{"compound": "Sn5PbBa4O15", "space_group": "P4/mmm", "system": "biaxially strained by -2% in the (001) plane", "method": "DFT (PBE)", "out-of-plane strain ε⊥ for the (001) orientation [%]": 1.334}
{"compound": "stannite copper zinc tin sulfide", "system": "ε_[001] = +0.8%, uniaxial", "method": "MACE-MPA-0+D3(BJ) (machine-learned potential)", "cell volume per atom [Å3/atom]": 20, "experiment": "unstrained Cu2ZnSnS4 (I-4): volume 20.02 Å³/atom (293 K, diffraction)"}
{"compound": "ordered Mg0.5Zn0.5O", "space_group": "P4/mmm", "system": "uniaxial [100] strain of +2%, laterally clamped", "method": "GW (G0W0 from PBE)", "calculated smallest direct gap [eV]": 4.673, "experiment": "Mg0.5Zn0.5O (alloy, P63mc): band gap 4.5 eV (film)"}
{"compound": "TaVC2", "space_group": "P4/mmm", "method": "PW91", "ΔHf [eV per atom]": -0.5}
{"compound": "Al2PAs", "space_group": "R3m", "method": "PBE0", "calculated smallest direct gap [eV]": 3.702}
{"compound": "Al2GaN3", "space_group": "P3m1", "system": "biaxially strained by +0.75% in the (10-10) plane", "method": "DFT (PBEsol)", "remark": "doubtful", "reciprocal of the direction-averaged inverse hole effective mass [m0]": 0.558}
{"compound": "VSi", "space_group": "Cmmm", "method": "DFT (PBE)", "cell volume per atom [Å3/atom]": 13}
{"compound": "BAlN2", "space_group": "P3m1", "method": "DFT (LDA)", "min. optical phonon freq. at Γ (imag. as negative) [cm^-1]": 306.9}
{"compound": "ordered MgHf0.5Ti0.5O3", "space_group": "P4/mmm", "method": "MACE-MPA-0 (machine-learned potential)", "min. optical phonon freq. at Γ (imag. as negative) [cm^-1]": -226.1}
{"compound": "manganese metal (Mn)", "space_group": "Fm-3m", "system": "at 6 GPa", "method": "MEAM (force field)", "cell volume per atom [Å3/atom]": 12, "experiment": "Mn (I-43m) at ambient pressure: volume 12.20 Å³/atom (diffraction)"}
{"compound": "ordered Ta0.75Nb0.25C", "space_group": "C2/m", "system": "ε_[001] = +0.5%, uniaxial", "method": "DFT (PBE)", "average DOS within approximately ±0.2 eV of the Fermi level [states/eV per atom]": 0.340, "ΔE vs. the undeformed cell [meV/atom]": 0.400, "σ (uniaxial, tension positive) [GPa]": 2.362}
{"compound": "PbTi2SnO6", "space_group": "Fm-3m", "method": "TPSS", "calculated smallest direct gap [eV]": 1.268}